Simulation summary

Q: What does r2SCAN+rVV10 give for CH6N2 (P21/c)?
A: The V/N is 7.4 Å3/atom.
When CH6N2 (P21/c) is measured, the volume is 8.02 Å³/atom (diffraction).

Q: What does r2SCAN+U give for CaFeZrNbO7 (Cc)?
A: The V/N is 12.1 Å3/atom.

Q: What does r²SCAN give for Y2PdAu (P4/mmm)?
A: The V/N is 22.2 Å3/atom.

Task: estimate the r2SCAN+rVV10 result for C6H6Cl2N4O2 (#2).
Answer: V/N 11.4 Å3/atom
In the lab, it shows a volume of 11.90 Å³/atom (150 K, diffraction).

Q: What does r²SCAN give for Rb4CaCd3F12 (#229)?
A: The V/N is 17.3 Å3/atom.

Q: What does r²SCAN give for AcAlMoO6 (#149)?
A: The V/N is 13.3 Å3/atom.

Task: estimate the r²SCAN result for Na2Hg(SO4)2 (#15).
Answer: V/N 12.8 Å3/atom

Q: What does r²SCAN give for La3Rh2Pt7 (R-3m)?
A: The V/N is 19.0 Å3/atom.